ordered In$_{0.75}$Al$_{0.25}$Sb (#25); DFT-PBEsol; bulk modulus B 45 GPa
Ti$_3$Cr$_3$S (#8), (010) biaxial strain, ε = +2.4%; DFT (LDA); N(E) within ~0.2 eV of E$_F$ 0.792 states/eV per atom; ΔE vs. the undeformed cell 12.93 meV per atom; half-trace of the in-plane stress tensor (compression negative) 6.456 GPa
TlGaSeTe (#187), at p = 1 GPa; PBE+D3(BJ); theoretical E$_{gap}$ 0.00 eV
Al$_8$Te$_2$Se$_3$S$_3$ (#156), cell parameters taken from Ga$_8$Te$_2$Se$_3$S$_3$; r²SCAN+rVV10; theoretical E$_{gap}$ 1.01 eV
MnP-type ZrTe, uniaxially strained by +1% along [100]; DFT-PBE; unit-cell edge length a 7.484 Å; unit cell dimension b 3.770 Å; lattice constant c 6.974 Å; mass density 7.387 g/cm³; nearest-neighbor distance averaged over all atoms 2.886 Å; shortest center-to-vertex distance in the Zr coordination polyhedron 2.886 Å; vs expt.: ZrTe (Pnma): a = 7.391, b = 3.772, c = 6.943 Å (293 K, diffraction, on the paper's own axes)
Ta$_2$O$_5$ (#139); DFT (LDA); mass density 5.629 g/cm³; nearest-neighbor distance averaged over all atoms 1.900 Å; unit-cell edge length a 5.221 Å; lattice constant c 9.562 Å; minimum pair distance r$_{min}$ around Ta sites 1.878 Å; vs expt.: Ta2O5 (phase not stated): density = 8.2 g/cm³ (given as specific gravity)
K$_3$TaNb$_2$O$_9$ (#99), [110]–[001] shear strain: +3%; PET-OMat-S (machine-learned potential); shear stress 2.131 GPa
PdAu (R-3m), -1.2% uniaxial strain along [1-100]; PET-OMAD-S (machine-learned potential); ΔE vs. the undeformed cell 0.794 meV per atom; uniaxial stress (tension positive) -1.363 GPa
La2FeAlO6 (P4/mmm), at 5 GPa; DFT-PBEsol; dilatation ΔV/V -2.295 %
R8 Si (#148); CHGNet 0.3.0 (machine-learned potential); bulk modulus B 33 GPa; vs expt.: bulk modulus = 108 GPa (Si-XII (r8), pressure derivative fixed at 5, compression)
AlBN2 (P-4m2), +2% biaxial strain in the (100) plane; GW (G₀W₀@PBE); theoretical direct gap E$_g$,dir 4.304 eV
MoReSe3S, sheet, +2.4% uniaxial strain along a shortest lattice vector, other dimensions held; DFT-PBEsol; E$_{vac}$ − E$_F$ 4.23 eV